Simulation summary

tohdite (Al<sub>5</sub>HO<sub>8</sub>), Si-on-Al substitution (site 1 of 3), 1 out of 10 by DFT (PBE) -> net spin moment of the cell 0.938 μB, largest spin moment on one atom 0.149 μB
MoSeTe (P-6m2), vanadium-on-Mo substitution (next to 6 Se), 1 out of 8 by optB88-vdW -> computed gap between filled and empty levels 0.000 eV
ordered HfSe<sub>0.5</sub>S<sub>1.5</sub>, sheet by vdW-DF-cx -> electron affinity 5.20 eV
wurtzite GaN (P63mc) by PBE+D4 (remark: doubtful: it includes the strain energy of another functional's geometry) -> formation energy -0.60 eV per atom [measured: formation enthalpy = -37.7 kcal/mol (N2 equilibrium pressure)]
ordered PtGe<sub>0.5</sub>Si<sub>0.5</sub>(100) (Pmma), film 9.9 angstroms in thickness by DFT (PBEsol) -> density of states within about 0.2 eV of the Fermi level 0.184 states/eV per atom
Al2B3P5 (Cm) by PBE+D3 (remark: doubtful: it includes the strain energy of another functional's geometry) -> formation energy -0.32 eV per atom
Lu<sub>2</sub>N<sub>3</sub>Y (Immm) by DFT (PBEsol) -> computed smallest direct gap 0.633 eV
ε-FeSi (P213), (001) surface, 8.8 Å film by HSE06 hybrid DFT -> computed band gap 0.00 eV [measured: bulk FeSi (B20 (ε), P213): band gap = 0.05 eV]
B<sub>5</sub>Mo<sub>9</sub>P (C2/m), widely separated impurity pair by DFT-LDA (remark: doubtful: it includes the strain energy of another functional's geometry) -> interaction energy of the pair (negative for attraction) -0.098 eV
ordered Ge<sub>0.5</sub>Si<sub>2.5</sub>N<sub>4</sub> (I-4), neutral vacant N site (next to 1 Ge and 2 Si), 28-atom simulation cell by PBEsol+D3(BJ) -> net spin moment of the cell 1 μB, largest spin moment on one atom 0.314 μB
Cl<sub>2</sub>Pb, sheet by MACE-MPA-0 (machine-learned potential) -> mean in-plane Young's modulus of the sheet 13.68 N/m
K2NiF4-type FeO<sub>4</sub>Sr<sub>2</sub>(001), film 18.7 angstroms in thickness by DFT (PBE) -> surface energy 0.49 J/m²
CuNi(110) (C2/m), film 9.5 angstroms in thickness by DFT (PBEsol) -> mean distance to the nearest neighbour 2.398 Å, distance between the film's outermost nuclei 8.554 Å, shortest distance between two atoms 2.333 Å
tetragonal O<sub>3</sub>PbTi (P4mm), N-on-O substitution (next to 2 Ti), 1 out of 18 by DFT (PBEsol) -> lattice constant a 3.881 Å, mean distance from the doped site to its 2 nearest neighbours 1.999 Å, change in volume per atom -0.092 %
Ag<sub>3</sub>Mg, (100) film, thickness ~8 Å, Zn replacing the outermost Mg atoms by DFT (PBEsol) (remark: doubtful) -> density of states within about 0.2 eV of the Fermi level 0.341 states/eV per atom
Hf<sub>3</sub>La<sub>4</sub>O<sub>14</sub>Ti (R-3m) by DFT (PBEsol) -> mean electron effective mass 2.22 electron masses
SnGeSi2O8 (Immm) by r2SCAN meta-GGA -> lattice constant a 5.736 Å, lattice constant b 6.135 Å, lattice constant c 6.298 Å
Cu<sub>2</sub>FN (P-4m2) by SevenNet-l3i5 (machine-learned potential) -> formation energy -0.10 eV per atom
In<sub>6</sub>SSe<sub>3</sub>Te<sub>2</sub>, sheet by DFT (PBEsol) (remark: doubtful) -> electron affinity 4.14 eV
monoclinic GaTe (C2/m) by r2SCAN+D3(BJ) -> formation energy -0.42 eV per atom [measured: formation enthalpy = -78 kJ/mol (298 K, calorimetry)]
Al by EAM (force field) -> shear modulus (Hill average) 25.66 GPa, Young's modulus (Hill average) 69.07 GPa, elastic constant C11 104.6 GPa, elastic constant C12 59.95 GPa, elastic constant C44 28.15 GPa, Poisson's ratio (Hill average) 0.346 [measured: shear modulus = 26 GPa (bulk), Young's modulus = 70 GPa (bulk), C11 = 108.2 GPa (fcc), C12 = 62 GPa (fcc, single crystal, 298 K), C44 = 28 GPa (fcc, single crystal, 300 K, literature measurements), Poisson's ratio = 0.34 (pure, soft)]
O<sub>3</sub>SnSr (Imma) by SevenNet-l3i5 (machine-learned potential) -> volume 13.8 Å³ per atom [measured: O3SnSr (Pnma): volume = 13.13 Å³/atom (diffraction)]
NNaSn (P6<sub>3</sub>mc) by HSE06@PBE -> computed band gap 1.71 eV
Hf<sub>5</sub>Sr(110) (P2/m), film 8.3 angstroms in thickness by DFT (PBEsol) -> density of states within about 0.2 eV of the Fermi level 1.372 states/eV per atom
SSeW (R3m), sheet, 1-layer-thick film by r2SCAN meta-GGA (remark: doubtful) -> electron affinity 4.04 eV
Li2ZnGeO4 (C2/m), (010) surface, 4.4 Å film by DFT (PBEsol) -> ionization potential 5.49 eV
NbWS4, neutral Nb vacancy in a sheet, 36-atom cell by DFT-LDA -> work function 6.05 eV
HfSe<sub>3</sub>TeZr (Pm), In-on-Zr substitution, 1 out of 4 by SevenNet-l3i5 (machine-learned potential) (remark: doubtful: it includes the strain energy of another functional's geometry) -> substitution energy 2.74 eV
HgAs2O6 (P-31m), (11-20) surface, 7.4 Å film by DFT (PBEsol) -> electron affinity 4.92 eV
AlGaPSb (R3m) by DFT (PBE) (remark: doubtful: it includes the strain energy of another functional's geometry) -> formation energy -0.23 eV per atom
zinc-blende BiIn by PET-OMat-S (machine-learned potential) -> formation energy 0.03 eV per atom
CO<sub>4</sub>Si, (010) film, ≈8-Å-thick layer with the outermost O substituted by Se, indices in the ordered crystal's lattice basis by HSE06 hybrid DFT -> computed band gap 3.58 eV